Simulation summary

orthorhombic strontium ruthenium sulfide (SrRuS3) (Pnma, orthorhombic) was studied in r2SCAN (remark: doubtful), where its mean atomic volume equals 20 A^3/atom.

NbTe (P63/mmc) was studied in AM05, where its mean atomic volume equals 23 A^3/atom.

Within PBEsol, tetragonal vanadium germanide (V7Ge) (I4/mmm, tetragonal) is found to have a mean atomic volume of 13 A^3/atom.

trigonal praseodymium silver antimonide (PrAg3Sb2) (P-3m1, trigonal) was studied in r2SCAN, where its mean atomic volume equals 24 A^3/atom.

Within r2SCAN, PdZnO2 (R-3m) is found to have a mean atomic volume of 12 A^3/atom.

orthorhombic Pd4ZrW2Ge2Si2 (Immm, orthorhombic) was studied in PET-OMat-S (machine-learned potential), where its mean atomic volume equals 16 A^3/atom.

monoclinic gold tin antimonide (AuSn2Sb3) (Cm, monoclinic) was studied in MACE-MPA-0 (machine-learned potential), where its mean atomic volume equals 34 A^3/atom.

trigonal hafnium platinum sulfide (HfPt2S6) (P-31m, trigonal) was studied in rev-vdW-DF2, where its mean atomic volume equals 21 A^3/atom.

Within MACE-MPA-0 (machine-learned potential), Hf2Pt3Mn3 (Pmmm) is found to have a mean atomic volume of 16 A^3/atom.

Within PBEsol, NaLiBa2Nb4O12 (I4/mmm) (at 9 GPa) is found to have a mean atomic volume of 12 A^3/atom.

orthorhombic hafnium tantalum silicide (Hf3Ta3Si4) (Amm2, orthorhombic) was studied in PET-OMAD-S (machine-learned potential), where its mean atomic volume equals 16 A^3/atom.

tetragonal platinum copper phosphide (Pt5CuP) (P4/mmm, tetragonal) was studied in BEEF-vdW, where its mean atomic volume equals 15 A^3/atom.

trigonal barium titanium vanadium oxide (BaTiV2O8) (P-3m1, trigonal) was studied in WC, where its mean atomic volume equals 15 A^3/atom.

Within r2SCAN, trigonal sodium copper sulfide (NaCu4S4) (P-3m1, trigonal) is found to have a mean atomic volume of 17 A^3/atom.

In the lab, In2O3 (R-3c) shows a volume of 12.61 Å³/atom (diffraction). Within r2SCAN, orthorhombic indium oxide (In2O3) (Cmcm, orthorhombic) is found to have a mean atomic volume of 12 A^3/atom.

Within PET-OMat-S (machine-learned potential), MgHgS2 (Cm) (-1% biaxial strain in the (001) plane) is found to have a mean atomic volume of 25 A^3/atom.

Nb2AlN (P63/mmc) (+1.2% biaxial strain in the (10-10) plane) was studied in HSE06, where its mean atomic volume equals 14 A^3/atom.

Within PBEsol, CeY3Rh4P4 (C2) (-1% biaxial strain in the (001) plane) is found to have a mean atomic volume of 18 A^3/atom.

monoclinic GaAgSO (C2, monoclinic) was studied in r2SCAN (remark: doubtful: a label or description may not fit the structure that was computed), where its mean atomic volume equals 17 A^3/atom.

orthorhombic SrBF5 (Pmn2_1, orthorhombic) was studied in r2SCAN, where its mean atomic volume equals 12 A^3/atom.

RuGa2 (Fddd) was studied in SCAN, where its mean atomic volume equals 14 A^3/atom.

hexagonal tungsten titanium sulfide (WTiS4) (P-6m2, hexagonal) was studied in GFN1-xTB (tight binding) (remark: doubtful: it relaxed to a cell whose proportions differ from the given one's by over 8%), where its mean atomic volume equals 17 A^3/atom.

tetragonal magnesium cadmium mercury selenide (MgCdHg2Se4) (P4mm, tetragonal) was studied in BEEF-vdW, where its mean atomic volume equals 24 A^3/atom.

Sr7In3O2 (Cmmm) (-2% uniaxial strain along [100]) was studied in PBEsol, where its mean atomic volume equals 28 A^3/atom.